{"formula": "Ti3VRu8Ge4", "sg": "Pm-3m", "xc": "r2SCAN", "remark": "the magnetic order is undecided", "max. atomic moment [μB]": 1.03, "μ0M [T]": 0.00, "modulus of the electron spin polarization P(EF) [%]": 0.00, "energy of the lowest non-ferromagnetic order relative to the ferromagnetic state [meV per magnetic atom]": -1}
{"formula": "ScV2Ge", "sg": "P4/mmm", "xc": "r2SCAN", "max. atomic moment [μB]": 1.95, "μ0M [T]": 0.00, "modulus of the electron spin polarization P(EF) [%]": 0.00, "energy of the lowest non-ferromagnetic order relative to the ferromagnetic state [meV per magnetic atom]": -191}
{"formula": "Y4ZrSi", "sg": "Pbcm", "xc": "r2SCAN", "remark": "the magnetic order is undecided", "max. atomic moment [μB]": 0.42, "μ0M [T]": 0.13, "modulus of the electron spin polarization P(EF) [%]": 1, "energy of the lowest non-ferromagnetic order relative to the ferromagnetic state [meV per magnetic atom]": 2}
{"formula": "Mg3NiFe2O4(BO3)2", "sg": "Pbam", "xc": "r²SCAN+U", "remark": "the magnetic order is undecided", "max. atomic moment [μB]": 3.98, "μ0M [T]": 0.14, "energy of the lowest non-ferromagnetic order relative to the ferromagnetic state [meV per magnetic atom]": -5}
{"formula": "Mo3BN5", "sg": "P1", "xc": "r2SCAN", "remark": "the magnetic order is undecided", "max. atomic moment [μB]": 0.60, "μ0M [T]": 0.05, "modulus of the electron spin polarization P(EF) [%]": 57}
{"formula": "FeCo4", "sg": "I4/m", "xc": "r2SCAN", "max. atomic moment [μB]": 2.99, "μ0M [T]": 2.20, "modulus of the electron spin polarization P(EF) [%]": 64, "energy of the lowest non-ferromagnetic order relative to the ferromagnetic state [meV per magnetic atom]": 318, "experimental value": "Fe0.2Co0.8 (alloy): saturation moment per atom 1.95 μB"}
{"formula": "NdCrS3", "sg": "Pnma", "xc": "r2SCAN", "remark": "4f moments left out", "max. atomic moment [μB]": 2.71, "μ0M [T]": 0.00, "energy of the lowest non-ferromagnetic order relative to the ferromagnetic state [meV per magnetic atom]": -16}
{"formula": "GaMo3N5", "sg": "P2_1/m", "xc": "r²SCAN+rVV10", "max. atomic moment [μB]": 0.68, "μ0M [T]": 0.00, "modulus of the electron spin polarization P(EF) [%]": 56, "energy of the lowest non-ferromagnetic order relative to the ferromagnetic state [meV per magnetic atom]": -32}
{"formula": "Hf2V5Ni3", "sg": "P2_1/m", "xc": "r2SCAN", "remark": "the magnetic order is undecided", "max. atomic moment [μB]": 1.46, "μ0M [T]": 0.00, "modulus of the electron spin polarization P(EF) [%]": 0.00}
{"formula": "CaNi2", "sg": "I41/amd", "xc": "r2SCAN", "max. atomic moment [μB]": 0.43, "μ0M [T]": 0.14, "modulus of the electron spin polarization P(EF) [%]": 53, "energy of the lowest non-ferromagnetic order relative to the ferromagnetic state [meV per magnetic atom]": 5.8}
{"formula": "CuRh(SO4)2", "sg": "C2/m", "xc": "r2SCAN", "max. atomic moment [μB]": 0.30, "μ0M [T]": 0.00, "modulus of the electron spin polarization P(EF) [%]": 100}
{"formula": "Hf3B", "sg": "Pnma", "xc": "r2SCAN", "remark": "the magnetic order is undecided", "max. atomic moment [μB]": 0.06, "μ0M [T]": 0.05, "modulus of the electron spin polarization P(EF) [%]": 1, "energy of the lowest non-ferromagnetic order relative to the ferromagnetic state [meV per magnetic atom]": 1}
{"formula": "SrFeAlTiN2", "sg": "P2_1/m", "xc": "PBEsol", "remark": "the magnetic order is undecided", "max. atomic moment [μB]": 1.52, "μ0M [T]": 0.00, "modulus of the electron spin polarization P(EF) [%]": 0.00, "energy of the lowest non-ferromagnetic order relative to the ferromagnetic state [meV per magnetic atom]": -4}
{"formula": "NbCoC", "sg": "P4/nmm", "xc": "r2SCAN", "max. atomic moment [μB]": 1.85, "μ0M [T]": 0.00, "modulus of the electron spin polarization P(EF) [%]": 0.00, "energy of the lowest non-ferromagnetic order relative to the ferromagnetic state [meV per magnetic atom]": -5}
{"formula": "MnCoIrSi", "sg": "P4/nmm", "xc": "r2SCAN", "max. atomic moment [μB]": 3.41, "μ0M [T]": 1.19, "modulus of the electron spin polarization P(EF) [%]": 100, "energy of the lowest non-ferromagnetic order relative to the ferromagnetic state [meV per magnetic atom]": 82}
{"formula": "Mn10Ga3Ge3", "sg": "P-62m", "xc": "PBEsol", "max. atomic moment [μB]": 2.96, "μ0M [T]": 1.43, "modulus of the electron spin polarization P(EF) [%]": 17, "energy of the lowest non-ferromagnetic order relative to the ferromagnetic state [meV per magnetic atom]": 13}
{"formula": "NiPtCu", "sg": "I4mm", "xc": "r2SCAN", "remark": "the magnetic order is undecided", "max. atomic moment [μB]": 0.78, "μ0M [T]": 0.29, "modulus of the electron spin polarization P(EF) [%]": 60, "energy of the lowest non-ferromagnetic order relative to the ferromagnetic state [meV per magnetic atom]": 0.0}
{"formula": "KNaVMoO6", "sg": "P4/nmm", "xc": "r2SCAN", "remark": "the magnetic order is undecided", "max. atomic moment [μB]": 0.30, "μ0M [T]": 0.00, "energy of the lowest non-ferromagnetic order relative to the ferromagnetic state [meV per magnetic atom]": -4}
{"formula": "FeNi6B3", "sg": "P63mc", "xc": "PBEsol", "remark": "the magnetic order is undecided", "max. atomic moment [μB]": 1.59, "μ0M [T]": 0.27, "modulus of the electron spin polarization P(EF) [%]": 18, "energy of the lowest non-ferromagnetic order relative to the ferromagnetic state [meV per magnetic atom]": 3}
{"formula": "Co3ZrO5", "sg": "Pca21", "xc": "r²SCAN+U", "max. atomic moment [μB]": 2.46, "μ0M [T]": 0.00, "energy of the lowest non-ferromagnetic order relative to the ferromagnetic state [meV per magnetic atom]": -54}
{"formula": "Y2CoSnO6", "sg": "P2_1/c", "xc": "HSE06+D3", "max. atomic moment [μB]": 2.55, "μ0M [T]": 0.00, "energy of the lowest non-ferromagnetic order relative to the ferromagnetic state [meV per magnetic atom]": -67}
{"formula": "Ba3RuO5", "sg": "P21/m", "xc": "r2SCAN", "remark": "the magnetic order is undecided", "max. atomic moment [μB]": 1.13, "μ0M [T]": 0.15, "modulus of the electron spin polarization P(EF) [%]": 100, "energy of the lowest non-ferromagnetic order relative to the ferromagnetic state [meV per magnetic atom]": 0.0}
{"formula": "CuMnO2", "sg": "C2/c", "xc": "r²SCAN+U", "max. atomic moment [μB]": 3.37, "μ0M [T]": 0.00, "energy of the lowest non-ferromagnetic order relative to the ferromagnetic state [meV per magnetic atom]": -36.6, "experimental value": "CuMnO2 (triclinic, magnetically ordered, P-1): ordered moment 3.05 μB (powder, for Mn, earlier neutron diffraction)"}
{"formula": "LiNiAl2O4", "sg": "C2/m", "xc": "r²SCAN+U", "max. atomic moment [μB]": 0.95, "μ0M [T]": 0.00, "energy of the lowest non-ferromagnetic order relative to the ferromagnetic state [meV per magnetic atom]": -25}
{"formula": "Co3Pt4Sb", "sg": "P4/mmm", "xc": "r2SCAN", "max. atomic moment [μB]": 2.23, "μ0M [T]": 0.67, "modulus of the electron spin polarization P(EF) [%]": 34, "energy of the lowest non-ferromagnetic order relative to the ferromagnetic state [meV per magnetic atom]": 10}
{"formula": "L10 MnIr", "sg": "P4/mmm", "xc": "r2SCAN", "max. atomic moment [μB]": 3.42, "μ0M [T]": 0.00, "modulus of the electron spin polarization P(EF) [%]": 0.00, "energy of the lowest non-ferromagnetic order relative to the ferromagnetic state [meV per magnetic atom]": -185}
{"formula": "NiS", "sg": "Fm-3m", "xc": "r²SCAN+rVV10", "max. atomic moment [μB]": 1.22, "μ0M [T]": 0.00, "modulus of the electron spin polarization P(EF) [%]": 0.00, "experimental value": "NiS (NiAs type, P63/mmc): ordered moment 1.66 μB (for Ni, 4.2 K, neutron diffraction)"}
{"formula": "CrVO3", "sg": "R32", "xc": "r²SCAN+U", "max. atomic moment [μB]": 2.39, "μ0M [T]": 0.00, "energy of the lowest non-ferromagnetic order relative to the ferromagnetic state [meV per magnetic atom]": -35}
{"formula": "ZrMnAu2", "sg": "P4/nmm", "xc": "r2SCAN", "max. atomic moment [μB]": 4.07, "μ0M [T]": 0.00, "modulus of the electron spin polarization P(EF) [%]": 0.00, "energy of the lowest non-ferromagnetic order relative to the ferromagnetic state [meV per magnetic atom]": -280}
{"formula": "Sr18Ni6O29", "sg": "Pmmm", "xc": "r2SCAN", "remark": "the magnetic order is undecided", "max. atomic moment [μB]": 0.71, "μ0M [T]": 0.05, "modulus of the electron spin polarization P(EF) [%]": 50, "energy of the lowest non-ferromagnetic order relative to the ferromagnetic state [meV per magnetic atom]": 0.0}
{"formula": "SrW2Ni", "sg": "I4/mmm", "xc": "r2SCAN", "max. atomic moment [μB]": 0.32, "μ0M [T]": 0.00, "modulus of the electron spin polarization P(EF) [%]": 0.00, "energy of the lowest non-ferromagnetic order relative to the ferromagnetic state [meV per magnetic atom]": -5}
{"formula": "LiNbFeAl", "sg": "F-43m", "xc": "r2SCAN", "max. atomic moment [μB]": 1.63, "μ0M [T]": 0.21, "modulus of the electron spin polarization P(EF) [%]": 100, "energy of the lowest non-ferromagnetic order relative to the ferromagnetic state [meV per magnetic atom]": 14}